{"formula": "Cr1 F6 In2 Rb1", "sg": "Pnnm", "xc": "r2SCAN+U", "energy above hull [meV/atom]": 44, "density [g/cm³]": 4.26}
{"formula": "Au6 Ge3 La2", "sg": "P-62m", "xc": "r2SCAN", "elastic constant (C11) [GPa]": 147, "elastic constant (C12) [GPa]": 92.7, "elastic constant (C13) [GPa]": 63.8, "elastic constant (C33) [GPa]": 124, "elastic constant (C44) [GPa]": 5.8}
{"formula": "Eu1 O6 Pa2", "sg": "P-3m1", "xc": "r2SCAN", "calculated band gap [eV]": 0.0}
{"formula": "Ca2 Cu3 Si4 Zn1", "sg": "P-4m2", "xc": "r2SCAN", "interband ε2 (3 eV)": 14, "interband ε2 (5 eV)": 8.3}
{"formula": "Na2PbTcF8", "sg": "P2/m", "xc": "r2SCAN", "energy of formation [eV per atom]": -2.7}
{"formula": "Tl2GeIBr3", "sg": "I4mm", "xc": "r2SCAN+rVV10", "electron mass (in the ab plane) [m_e]": 0.16, "electron mass (along c) [m_e]": 7.1}
{"formula": "Al1 Ge1 Sr1 Zn2", "sg": "Imm2", "xc": "r2SCAN", "plasma frequency [eV]": 4.65, "rms Fermi velocity [×10⁵ m/s]": 8.57, "resistivity times mean free path [×10⁻¹⁶ Ω m²]": 20.7, "lowest plasma frequency [eV]": 2.63, "highest plasma frequency [eV]": 5.46, "resistivity times mean free path along best axis [×10⁻¹⁶ Ω m²]": 15.5}
{"formula": "Cs3HgMn2Br9", "sg": "R3m", "xc": "r2SCAN+U+rVV10", "hole mass (in the ab plane) [m_e]": 1.2}
{"formula": "Ca1 La2 Zn1", "sg": "P4/mmm", "xc": "r2SCAN", "mean interband ε2 from 800 to 2500 nm": 38}
{"formula": "cotunnite (PbCl2)", "xc": "r2SCAN with spin–orbit coupling", "valence spin splitting [meV]": 0.00, "valence spin splitting coefficient α [eV Å]": 0.00, "conduction spin splitting [meV]": 0.00, "conduction spin splitting coefficient α [eV Å]": 0.00}
{"formula": "Ca1 Cl1 Cu1 O3 Sm1", "sg": "P4/nmm", "xc": "r2SCAN", "net moment without 4f moments [μB per formula unit]": 0.00}
{"formula": "Cr1 F6 Li4", "sg": "P21/c", "xc": "r2SCAN+U", "electron mass (along a) [m_e]": 10, "electron mass (along b) [m_e]": 10}
{"formula": "Br2 F1 Ge1 Rb1", "sg": "P21/m", "xc": "r2SCAN+rVV10", "electron density of states mass [m_e]": 0.83, "effective density of conduction states at 300 K [per cm³]": 1.9e+19, "distance to the next conduction band [eV]": 0.55, "hole mass [m_e]": 2.6, "hole density of states mass [m_e]": 6.7, "effective density of valence states at 300 K [per cm³]": 4.3e+20}
{"formula": "Ge4 Lu1 Zr1", "sg": "Amm2", "xc": "r2SCAN", "nearest neighbours (Ge–Ge) [Å]": 2.53, "nearest neighbours (Zr–Ge) [Å]": 2.81, "nearest neighbours (Lu–Ge) [Å]": 2.85}
{"formula": "KOH·4H2O", "sg": "P21/c", "xc": "r2SCAN+rVV10", "volume [Å³ per atom]": 9, "experiment": "volume 9.34 Å³/atom (diffraction)"}
{"formula": "Rb2InTiI6", "sg": "P-1", "xc": "r2SCAN+U+rVV10", "band centre from the valence band top (filled shells, Ti 3d) [eV]": -2.00, "electrons per atom (filled shells, I 5p)": 5.5, "band centre from the valence band top (filled shells, I 5p) [eV]": -2.17}
{"formula": "Cl6 Pu1 Rb1 Sr1", "sg": "P-31c", "xc": "r2SCAN+U", "net moment [μB per atom]": 0.6}
{"formula": "Cu2 Rh1 Y1", "sg": "I4/mmm", "xc": "r2SCAN", "mean Bader charge (Y) [e]": 1.58, "mean Bader charge (Rh) [e]": -0.99, "mean Bader charge (Cu) [e]": -0.30}
{"formula": "Al3 Au1 La2", "sg": "P63/mmc", "xc": "r2SCAN", "nearest neighbours (Au–Al) [Å]": 2.78, "nearest neighbours (La–La) [Å]": 3.03}
{"formula": "YPd2Au", "sg": "P4/mmm", "xc": "r2SCAN", "reflectance (450 nm) [%]": 55, "reflectance (550 nm) [%]": 52, "reflectance (633 nm) [%]": 55, "reflectance (650 nm) [%]": 57}
{"formula": "K2ZnAt4O12·2H2O", "sg": "C2", "xc": "r2SCAN", "volume [Å³ per atom]": 13}
{"formula": "Au5 Ba6 Sn1", "sg": "Immm", "xc": "r2SCAN", "energy of formation [eV per atom]": -0.8}
{"formula": "C4H13NO6P2Zn", "sg": "P-1", "xc": "r2SCAN+rVV10", "nearest neighbours (H–O) [Å]": 1.00, "nearest neighbours (N–H) [Å]": 1.03, "nearest neighbours (H–C) [Å]": 1.09, "nearest neighbours (P–O) [Å]": 1.52, "nearest neighbours (Zn–O) [Å]": 1.91}
{"formula": "PdCu4Sb", "sg": "F-43m", "xc": "r2SCAN", "electrons per atom (filled shells, Sb 5p)": 3.6, "band centre from the Fermi level (filled shells, Sb 5p) [eV]": -4.38}
{"formula": "Ca2MnH6", "sg": "Fm-3m", "xc": "r2SCAN", "distance to the next valence band of its spin [eV]": 0.00}
{"formula": "Ga1 Ge2 La8", "sg": "C2/m", "xc": "r2SCAN", "states at the Fermi level [per eV per atom]": 0.88}
{"formula": "Mn1 Se3 Y1", "sg": "Pnma", "xc": "r2SCAN", "magnetisation [T]": 0.43, "spin polarisation at Fermi level [%]": 100}
{"formula": "Si2 Y1 Zr1", "sg": "Pmc21", "xc": "r2SCAN", "interband ε2 (0.5 eV)": 47, "interband ε2 (0.75 eV)": 29, "interband ε2 (1 eV)": 25, "interband ε2 (1.25 eV)": 22, "interband ε2 (1.5 eV)": 18, "interband ε2 (2 eV)": 15}
{"formula": "Zr2Ti5Ni2Al", "sg": "P4/mbm", "xc": "r2SCAN", "mean Bader basin volume (Zr) [Å³]": 19.0, "mean Bader basin volume (Ti) [Å³]": 13.4, "mean Bader basin volume (Ni) [Å³]": 20.7, "mean Bader basin volume (Al) [Å³]": 24.8}
{"formula": "Cl3 I3 K1 Ta1", "sg": "R3m", "xc": "r2SCAN+rVV10 shifted to the HSE06 gap", "refractive index at long wavelengths": 2.13, "electronic permittivity": 4.54, "refractive index at 589 nm": 2.67, "birefringence at long wavelengths": 0.109, "birefringence at 589 nm": 0.493, "onset of direct absorption at 1 per μm [eV]": 1.96}
{"formula": "Al3 Cu2 Hf2 Ni1 Sc1", "sg": "Amm2", "xc": "r2SCAN", "unscreened plasma energy of free electrons [eV]": 3.33, "least unscreened plasma energy over polarisations [eV]": 2.84, "lowest plasmon [eV]": 15.72, "sunlight absorbed by an opaque piece [%]": 44, "daylight through a 10 nm film [%]": 24, "width of hyperbolic range [eV]": 0.00}
{"formula": "KLiAg2Cl6", "sg": "P1", "xc": "r2SCAN+rVV10", "energy of formation [eV per atom]": -1.2}